DFT results

* Ba6 F34 Mg11 [No. 2]: DFT-r2SCAN density 4.30 g/cm³, energy above competing phases 2 meV/atom, cohesive energy 5.16 eV/atom
* As2 O9 Zn4 [No. 14]: r2SCAN+rVV10 volume 11.8 Å³ per atom; vs experiment: volume = 11.88 Å³/atom (diffraction)
* Ta16C8SbAs7 [P-6m2]: DFT-r2SCAN volume 14.4 Å³ per atom
* Ag1 Al1 Te4 Zn2 [No. 121], neutral vacancy on the silver sublattice: r2SCAN+rVV10 change of the net moment by a vacancy 0.00 μB
* Au2 Ga2 Zn1 [No. 164]: DFT-r2SCAN magnetic moment 0.00 μB per atom
* Cu7Si [P-6m2]: r2SCAN+rVV10 volume 11.4 Å³ per atom
* Hf2PbC [P63/mmc]: DFT-r2SCAN elongation of the equilibrium shape 1, flatness of the equilibrium shape 1.012, share of the equilibrium shape on its main form of face 39 %, mean surface energy of the equilibrium shape 1.60 J/m², formation energy of a 5 nm particle -0.496 eV per atom, sphericity of the equilibrium shape 0.94
* ordered Cd<sub>0.8</sub>Zn<sub>0.2</sub>Se [No. 160]: DFT-HSE06 formation energy -0.77 eV per atom
* Gd3 O7 Sb1 [No. 63]: DFT-r2SCAN bulk modulus 165 GPa
* Cd5Te4S [I-4], elements: metals: r2SCAN+rVV10 energy of the cheapest swap of two unlike atoms 3.66 eV
* ordered Mg<sub>0.75</sub>Zn<sub>0.25</sub>Te [No. 215]: DFT-r2SCAN theoretical least direct gap 2.42 eV
* Li<sub>2</sub>SiF<sub>6</sub> (lithium silicofluoride) [No. 150]: DFT-HSE06 theoretical band gap 11.14 eV
* Ta2WGa2 [P4/mbm], (211) surface: DFT-r2SCAN work function 4.55 eV
* NiP (nickel monophosphide) [No. 61], (010) face, no spin: DFT-r2SCAN surface energy 0.95 J/m²
* As1 Br6 Cs2 Na1 [No. 225]: DFT-HSE06 theoretical band gap 3.19 eV
* B2 Co2 Ta1 [No. 139]: DFT-r2SCAN formation energy -0.50 eV per atom